DFT results

At the SCAN level, Ni$_{2}$In$_{3}$ (No. 164) shows a calculated band gap of 0.00 eV.

At the PBE level, La2GeSiO7 (Cm) (on the lattice of In2GeSiO7) shows a calculated band gap of 4.32 eV.

At the SCAN level, Cu$_{3}$S$_{4}$ (No. 227) (cell parameters taken from Co$_{3}$S$_{4}$) shows a calculated band gap of 0.00 eV.

Measurements on SiC (6H, P63mc) find a band gap of 3.03 eV (0 K, indirect). According to GFN1-xTB (tight binding), SiC (No. 166) has a calculated band gap of 0.95 eV.

According to WC, BiSbO$_{4}$ (No. 65) (8 GPa) has a calculated band gap of 0.80 eV.

At the HSE06@PBE level, BaCaZr$_{2}$O$_{6}$ (No. 123) (2.5 GPa) shows a calculated band gap of 5.12 eV.

At the WC level, V2HfCN2 (P3m1) shows a calculated band gap of 0.00 eV.

According to AM05, delta-WN (P-6m2) (+2.4% uniaxial strain along [1-100]) has a calculated band gap of 0.00 eV.

As measured, In0.75Ga0.25P (P63mc) has a band gap of 1.6 eV (nanostructure, 10 K, photoluminescence assigned to band-to-band emission). According to r2SCAN+D3(BJ), In$_{3}$GaP$_{4}$ (No. 115) (-0.8% isotropic strain within the (001) plane) has a calculated band gap of 1.03 eV.

According to PBEsol+U, Sr$_{3}$HfTi$_{2}$O$_{9}$ (No. 123) (+1.6% isotropic strain within the (110) plane) has a calculated band gap of 1.96 eV.

At the RPBE level, PdNi$_{7}$Si$_{8}$ (No. 8) (-1% isotropic strain within the (001) plane) shows a calculated band gap of 0.00 eV.

At the PBE level, NaFeAs (P4/nmm) shows a calculated band gap of 0.00 eV.

Experimentally, LaLuO3 (Pnma) has an optical gap of 5.6 eV (at an unstated temperature, on a single crystal). According to WC, LaLuO$_{3}$ (No. 156) (-1.6% [0001] uniaxial strain) has a calculated band gap of 3.98 eV.

At the PBEsol level, MoSiC$_{2}$ (No. 186) (+2% equibiaxial strain in (10$\bar{1}$0), other strain components zero) shows a calculated band gap of 0.00 eV.

At the PBEsol level, Ga8PAs7 (Pm) shows a calculated band gap of 0.23 eV.

According to PBEsol, CoNi$_{3}$Si$_{4}$ (No. 6) (+3% equibiaxial strain in (010), other strain components zero) has a calculated band gap of 0.00 eV.

In the lab, Si0.5Ge0.5 (alloy, amorphous) shows an optical gap of 1.45 eV (film, hydrogenated a-Si,Ge:H, about 50 at.% Ge, glow discharge, Tauc plot). At the MS2 level, zinc-blende SiGe (No. 216) shows a calculated band gap of 0.96 eV.

According to HSE06@PBE, CuAu-I GaAlAs$_{2}$ (-2% isotropic strain within the (001) plane) (remark: doubtful: the step to a band edge, which was taken from another method's bands, may not hold here) has a calculated band gap of 1.62 eV.

At the PBEsol level, YLuO$_{3}$ (No. 161) (+1.5% [11$\bar{2}$0] uniaxial strain) shows a calculated band gap of 4.14 eV.

According to HSE06@PBE, AlAsO$_{4}$ (No. 82) (+0.8% isotropic strain within the (001) plane) has a calculated band gap of 6.36 eV.

At the SCAN level, BaSiSb$_{2}$ (No. 156) (cell parameters taken from EuSiSb$_{2}$) shows a calculated band gap of 0.00 eV.

When Nb2O5 (amorphous) is measured, the band gap is 3.4 eV. According to optB88-vdW, Nb$_{2}$O$_{5}$ (No. 59) has a calculated band gap of 2.19 eV.

At the HSE06@PBE level, HfZrO$_{4}$ (No. 115) (+2% [110] uniaxial strain) shows a calculated band gap of 6.11 eV.

According to r²SCAN, La$_{2}$ScAl$_{3}$O$_{9}$ (No. 65) has a calculated band gap of 2.62 eV.